HSE06 run on Pb2Cd2SnSe5 (C2/m) finished: theoretical density = 7.263 g/cm^3, nearest-neighbor distance averaged over all atoms = 2.899 Å, cell parameter a = 13.95 Å, lattice constant b = 4.217 Å, unit-cell parameter c = 10.31 Å, β (conventional cell) = 119.6 deg
HSEsol run on Sr4CaHg (P4/mmm) finished: computed Eg = 0.00 eV
HSE06@PBE run on BaGa2Te4 (Cccm) finished: computed minimum direct energy gap = 1.328 eV
evGW@r2SCAN run on Mg5BeNiSe8 (Immm) finished: computed Eg = 1.60 eV
PBEsol run on Ca2Ta2O7 (Fd-3m) finished: conduction-band effective mass = 0.69 m₀
rev-vdW-DF2 run on GePb8C3 (P3m1), +0.5% biaxial strain in the (0001) plane finished: atomic volume = 26.7 A^3/atom
r²SCAN run on CdZr3S (Cmcm) finished: theoretical density = 6.616 g/cm^3, nearest-neighbor distance averaged over all atoms = 2.598 Å, cell parameter a = 3.615 Å, lattice constant b = 11.95 Å, unit-cell parameter c = 9.722 Å, mean distance d_avg of the 6 nearest atoms from the S site = 2.500 Å
r²SCAN run on Ca2CuO3 (Immm) finished: computed Eg = 0.00 eV [experimental value: band gap 1.7 eV (electron spectroscopy)]
r2SCAN+rVV10 run on C12H14MnN4O14 (P-1), at 1.5 GPa finished: cell parameter a = 7.019 Å, lattice constant b = 7.639 Å, unit-cell parameter c = 8.177 Å, theoretical density = 2.106 g/cm^3, nearest-neighbor distance averaged over all atoms = 1.163 Å, shortest center-to-vertex distance in the Mn coordination polyhedron = 2.007 Å
GW (G₀W₀@HSE06) run on CI4 (I-42m) finished: computed minimum direct energy gap = 3.462 eV, median optical excitation energy = 9.194 eV
PBEsol run on Li2Ge2S3 (C2/m), on the lattice of Li2Ge2Se3 finished: strong-absorption onset (α = 10 μm⁻¹) = 1.765 eV, spectral reflectance at 589 nm = 42.77 %, optical constant n at 589 nm = 4.263, extinction coefficient at 589 nm = 1.448, optical constant n at 193 nm = 1.547, extinction coefficient at 193 nm = 1.665
rVV10 run on C2H6Cl2STe (P2_1) finished: minimum optical phonon frequency ω_min at the Γ point (imaginary modes negative) = 39.64 cm^-1
PBEsol+DMFT run on β-Cr2N, +2% uniaxial strain along [1-100] finished: computed Eg = 0.00 eV [experimental value: unstrained Cr2N (P-31m): band gap 0 eV (metallic, no gap)]
r2SCAN-L run on Au3TaTe4 (P-42m), +2% biaxial strain in the (001) plane finished: DOS within ~0.2 eV of EF = 0.087 states/eV per atom
MS-B86bl run on CdZn2STe2 (C222), -1% biaxial strain in the (001) plane (remark: doubtful: the gap is so narrow that the bands may be crossed or inverted) finished: computed minimum direct energy gap = 0.218 eV
r2SCAN+D3(BJ) run on ordered Hf0.75Ti0.25Se2 (R-3m), at 1.5 GPa finished: volumetric strain = -4.118 %